Calculated properties

C₆H₈N₁₀O₁₀ [P1̄], +1.6% biaxial strain parallel to (010), zero out-of-plane strain; PBEsol+D3(BJ); theoretical bandgap energy 2.52 eV
TcPt₃O₆ [Cmmm], -3% (010) biaxial strain; DFT (PBEsol); N(E) within ~0.2 eV of EF 0.496 states/eV per atom; E_strain 19.97 meV/atom; mean biaxial stress (tension positive) -8.945 GPa
FeCoPtPd [Pmmm]; DFT (PBEsol); N(E) within ~0.2 eV of EF 0.749 states/eV per atom; mean Fermi speed 3.495 10⁵ m/s; spin polarization P close to the Fermi level -51.88 %; largest single-site spin moment (m_max) 2.985 μB; orbital moment of the most magnetic element 0.060 μB
cristobalite-type germanium dioxide [P4₁2₁2], -1% axial strain in the [100] direction; r2SCAN meta-GGA; E_strain 0.347 meV/atom; σ_uniaxial (tensile > 0) -0.391 GPa
MgBeSi2As4 [I-4], -3% biaxial strain in the (001) plane; DFT-LDA; directional harmonic mean hole mass ⟨1/mh*⟩⁻¹ 0.239 mₑ; E_strain 13.64 meV/atom; mean biaxial stress (tension positive) -3.630 GPa
Sc2Mn4SiGeC2 [Amm2], +2.25% shear strain between [100] and [001]; r2SCAN meta-GGA; mean nearest-neighbour distance 2.052 angstrom; d_min(C–first shell) 1.793 angstrom; longest C–neighbour distance in the first coordination sphere 1.805 angstrom
Sr₂ZrTiO₆ [C2/m]; SOGGA11; theoretical bandgap energy 2.60 eV
yttrium tantalate (YTaO₄) [P2₁]; DFT (PBEsol); mean atomic volume 11.7 Å^3/atom; vs lab value: YTaO4 (P2/c): volume 12.21 Å³/atom (diffraction)
Ca₂CdSb₂ [Cmc2₁]; HSE06 hybrid DFT; theoretical minimum direct band gap 1.169 eV
Ag₁₀Au₂In₃Sn [Pmmm]; DFT (PBEsol) (remark: doubtful); N(E) within ~0.4 eV of EF 0.342 states/eV per atom
CoNi₂Si₃ [P4/mmm]; LAK; theoretical bandgap energy 0.00 eV
lead zirconate (PbZrO₃) [Amm2], +1.5% axial strain in the [001] direction; r²SCAN+SOC; directional harmonic mean hole mass ⟨1/mh*⟩⁻¹ 0.624 mₑ; E_strain 1.381 meV/atom; σ_uniaxial (tensile > 0) 1.995 GPa
silver aluminum sulfide (AgAlS₂) [Pna2₁], -1.5% axial strain in the [001] direction; HSE12s (remark: doubtful); directional harmonic mean hole mass ⟨1/mh*⟩⁻¹ 1.295 mₑ
NbMnSe₅ [P2₁/m]; r²SCAN+rVV10 (remark: not the ground state); magnetic moment 0.53 Bohr magnetons per atom
CsGdTe₂ [P6₃/mmc]; MACE-MPA-0 (machine-learned potential); lowest zone-center optical phonon frequency (negative if imaginary) 24.28 cm⁻¹
TlCrIO6 [C2], spins up-up-down; r2SCAN meta-GGA; magnetic moment 0.07 Bohr magnetons per atom
rutile vanadium dioxide [P4₂/mnm], -0.75% axial strain in the [110] direction; DFT (PBEsol); mean atomic volume 9.6 Å^3/atom; vs lab value: unstrained VO2 (P42/mnm): volume 9.77 Å³/atom (diffraction)
AsSbSeTe₂ [R3m]; PET-OMat-S+D3(BJ) (machine-learned potential); G_Hill 18.50 GPa; aggregate Young's modulus Y (VRH) 47.75 GPa; second-order elastic constant C11 68.23 GPa; second-order elastic constant C12 20.67 GPa; second-order elastic constant C13 29.50 GPa; second-order elastic constant C33 48.19 GPa
C₂H₈N₄O₃ [P2₁/c], at 2 GPa; r²SCAN+D4; mean atomic volume 7.7 Å^3/atom; vs lab value: C2H8N4O3 (P21/c) at ambient pressure: volume 8.65 Å³/atom (293 K, diffraction)
rocksalt yttrium nitride; DSH; theoretical bandgap energy 1.19 eV; vs lab value: band gap 1.5 eV
Ti₂PtSiGe [Immm]; r2SCAN meta-GGA; total-energy difference E − E(ordered Pmc21) -3.492 meV/atom
Cd₂LuPt [Cmcm]; PET-OMat-S (machine-learned potential) (remark: without LO-TO splitting); ω_max(Γ) 151 cm⁻¹
Ga₄AlP₂As₃ [Imm2], +1.2% (010) biaxial strain; DFT (PBEsol); directional harmonic mean hole mass ⟨1/mh*⟩⁻¹ 0.153 mₑ; 50th-percentile optical transition energy 4.076 eV; E_strain 2.979 meV/atom; mean biaxial stress (tension positive) 1.915 GPa
Pb5STe2Se2 [Imm2], +1.5% uniaxial strain along [010]; HSE06 hybrid DFT; theoretical minimum direct band gap 0.837 eV